DFT results

Mg3HgS2Se2 in R3m / evGW0@r2SCAN / computed band gap: 2.44 eV
Sn4S7Se in R3m / DFT-LDA (remark: doubtful: it includes the strain energy of another functional's geometry) / formation energy: -0.48 eV per atom
CsNbOBrCl3 in P1, no. 1 / DFT (r2SCAN) / volume: 29.2 Å³ per atom
NaAgLiSb in P63mc, no. 186, under biaxial strain of +1% in the (0001) plane / AM05 / volume: 21.9 Å³ per atom
germanium disulfide in P21/c, no. 14 / r2SCAN+D3(BJ) / volume: 24.3 Å³ per atom; vs experiment: GeS2 (I-42d): volume 22.88 Å³/atom (diffraction)
VRh in Cmcm, no. 63 / DFT (PBEsol) / formation energy: -0.39 eV per atom
ordered InTe0.5Se0.5 in P-6m2, no. 187 / PET-OMAD-S+D3(BJ) (machine-learned potential) / volume: 29.9 Å³ per atom
ScTiMn4 in F-43m, no. 216, under biaxial strain of -3% in the (111) plane / PET-OMat-S (machine-learned potential) / lowest optical phonon at the zone centre (negative if imaginary): 170.1 cm⁻¹
Ca4Bi6O13 in Amm2, no. 38, under 15 GPa / hybrid DFT (HSE06) (remark: without LO-TO splitting) / highest zone-center phonon: 758 cm⁻¹
Mg2CdZnSe4 in Cm, no. 8, +1.6% biaxial strain parallel to (001), zero out-of-plane strain / DFT (r2SCAN) (remark: without LO-TO splitting) / highest zone-center phonon: 286 cm⁻¹
Ce2N2Te in P-3m1, no. 164 / MGGAC / electron effective mass: 2.29 electron masses
Ca3Sb2S4Te2 in R-3m, no. 166 / HISS+SOC / computed band gap: 1.37 eV
Rb2AcYTeS3 in Pm / DFT (PBEsol) (remark: doubtful) / electron effective mass: 0.53 electron masses
TaBrCl in P3m1, no. 156 / rVV10 (remark: doubtful: the cells may be in different spin or electronic states, so their differences needn't come from the stated change) / lowest optical phonon at the zone centre (negative if imaginary): 128.8 cm⁻¹
ZrNbV4 in F-43m, no. 216, uniaxial strain ε = +1% along [111] / DFT (r2SCAN) / lowest optical phonon at the zone centre (negative if imaginary): 154.0 cm⁻¹
CsLiSnF6 in P312, no. 149, using the CsLiTiF6 cell parameters / DFT (PBEsol) / static dielectric constant: 5.2